{"formula": "B5NP2As2", "sg": "R3m", "xc": "PET-MAD-S 1.6 (machine-learned potential)", "incompressibility [GPa]": 168}
{"formula": "lead sesquioxide", "sg": "No. 63", "case": "uniaxial [100] strain of +2%", "xc": "PBE+D3", "electron effective mass [m₀]": 0.58}
{"formula": "K2NiO2", "sg": "No. 139", "xc": "PBE+U", "lowest optical phonon frequency at Γ (imaginary shown as negative) [1/cm]": 91.82}
{"formula": "CsF6KPt", "sg": "No. 216", "xc": "B3LYP", "computed electronic band gap [eV]": 5.11}
{"formula": "Al2BiO6Sc", "sg": "No. 155", "xc": "r2SCAN meta-GGA", "orientationally averaged effective hole mass (harmonic average) [m₀]": 1.268}
{"formula": "cubic perovskite SRO", "measured": "SrRuO3 (Pnma): ordered moment = 1.4 μB (for Ru, neutron powder diffraction)", "xc": "DFT-LDA", "near-EF spin polarization [%]": 8.52, "largest local magnetic moment (spin contribution) [Bohr magnetons]": 0.510, "energy relative to the I4/mcm phase [meV/atom]": 23.35}
{"formula": "ScTaO4", "sg": "P-4m2", "xc": "optB88-vdW", "average volume per atom [Å^3/atom]": 10.6}
{"formula": "SrCaNCl", "sg": "R3m", "case": "+1.2% biaxial strain in the (0001) plane", "xc": "r2SCAN meta-GGA", "ε∞ (isotropic average)": 4.273}
{"formula": "ordered W0.25Mo0.75O3", "sg": "No. 6", "case": "(001) in-plane biaxial strain of +1.5%, no out-of-plane cell relaxation", "xc": "PBE0", "computed electronic band gap [eV]": 3.57}
{"formula": "TlIn3SbBi3", "sg": "Amm2", "case": "+1.5% biaxial strain in the (001) plane", "xc": "DFT (PBE)", "computed electronic band gap [eV]": 0.00}
{"formula": "Sn6S", "sg": "P-31c", "xc": "r2SCAN+rVV10", "average volume per atom [Å^3/atom]": 25.5}
{"formula": "LuO3Y", "sg": "No. 156", "xc": "DFT (PBE)", "elastic stiffness coefficient c33 [GPa]": 180.3, "elastic stiffness coefficient c44 [GPa]": 80.17, "Poisson's ratio (Voigt–Reuss–Hill average)": 0.373, "speed of sound (longitudinal, polycrystalline) [km/s]": 5.054, "transverse sound velocity vt of the polycrystalline aggregate [km/s]": 2.272, "Debye temperature ΘD from the average sound velocity [K]": 322.6}